Compound  Symmetry  Case  experiment  Functional  Remark  Result
B2 CuSc  Pm-3m  -  -  GGA-PBE  -  second-order elastic constant C44 47.72 GPa; direction-averaged ωp 5.090 eV; orientation-averaged ρλ product 9.854 10⁻¹⁶ Ω m²; Poisson's ratio (Voigt–Reuss–Hill average) 0.300; polycrystalline longitudinal sound velocity 5.234 km/s; speed of sound (shear waves, polycrystal) 2.799 km/s
ordered K0.5Li0.5HO  Amm2, #38  -  -  SevenNet-l3i5 (machine-learned potential)  -  average volume per atom 12.7 Å^3/atom
Al2NP  P3m1  -  -  PET-OMAD-S (machine-learned potential)  -  minimum optical phonon frequency ω_min at the Γ point (imaginary modes negative) 146.2 cm^-1
Mg2Mn3AlSe8  R-3m  -  -  GGA-PBEsol  -  average volume per atom 21.9 Å^3/atom
Sr2SbNbO6  P4/mmm, #123  -  -  DFT-LDA  doubtful  electronic density of states near the Fermi level (within about 0.2 eV) 0.215 states/eV per atom
TaRuCo2  P4/mmm, #123  -  -  PET-OMat-S (machine-learned potential)  -  bulk modulus B 235 GPa
Hg5S2Se2Te  Imm2  +3% shear strain between [010] and [100]  -  GGA-PBEsol  -  average distance from each atom to its closest neighbor 2.629 Å; d_min(Hg–first shell) 2.570 Å; d_max from Hg to its first coordination shell 2.787 Å
Zn2SO  Cm, #8  applied [001]–[100] shear of +1.5%  -  GGA-PBE  -  effective mass of electrons 0.17 m_e
KNbSe3  R3m, #160  -  -  GGA-PBEsol  -  ΔEf -0.78 eV/atom
KTiS2  R-3m, #166  biaxially strained by -1.5% in the (11-20) plane  -  GGA-PBE  -  average volume per atom 20.7 Å^3/atom
hexagonal close-packed Pd  -  -  Pd (Fm-3m): volume 14.75 Å³/atom (diffraction)  rev-vdW-DF2  -  average volume per atom 15.1 Å^3/atom
hexagonal BN  -  [1-100] axis strained by -3%, remaining dimensions unchanged  unstrained BN (h-BN, P63/mmc): band gap 5.97 eV (approximate)  rev-vdW-DF2  doubtful: the cell may not be fully relaxed  theoretical Eg 3.61 eV
MnS  Cmc21, #36  -1% strain applied along the [001] axis  -  vdW-DF-cx  -  theoretical Eg 1.18 eV
Rb2VGe3O9  P63/m  -  -  PBE+U  -  ΔEf -2.22 eV/atom
carobbiite (KF)  -  -  band gap 10.8 eV (rock salt, mostly low-temperature values)  SCAN  -  theoretical Eg 6.95 eV
α-cristobalite SiO2  -  -  a = 4.971, c = 6.928 Å (α-cristobalite), density 2.3 g/cm³ (cristobalite, listed as specific gravity)  GGA-PBE  -  unit-cell parameter a 5.092 Å; unit-cell parameter c 7.111 Å; crystal density 2.165 g/cm^3; average distance from each atom to its closest neighbor 1.625 Å
PbSrTi2O6  Amm2, #38  using the BaSrTi2O6 cell parameters  -  GGA-PBE  doubtful  hole eff. mass (directional harmonic avg.) 1.500 m_e
HfSn3O8  P-4m2, #115  -  -  HSE06@PBE  -  theoretical Eg 2.80 eV
Mo2Co3Pt3  Pmmm, #47  -  -  r2SCAN meta-GGA  -  theoretical Eg 0.00 eV
ordered Ba0.5Sr0.5ZrO3  Amm2, #38  -  -  r2SCAN meta-GGA  -  unit-cell parameter a 8.355 Å; unit cell dimension b 5.909 Å; unit-cell parameter c 5.910 Å; crystal density 5.730 g/cm^3; average distance from each atom to its closest neighbor 2.243 Å; d_min(Zr–any atom) 2.062 Å
Rb5CuSe3  P-62m, #189  -  -  r2SCAN meta-GGA  -  effective mass of electrons 0.29 m_e
Hf2CB  R-3m, #166  -  -  PET-OMAD-S (machine-learned potential)  -  average volume per atom 13.0 Å^3/atom
ordered GaSe0.5S0.5  R3m, #160  applied [1-100]–[0001] shear of +3.38%  -  PBE+D3(BJ)  -  effective mass of electrons 0.16 m_e
BaPbSn2O6  Amm2, #38  -  -  vdW-DF  -  ΔEf -1.86 eV/atom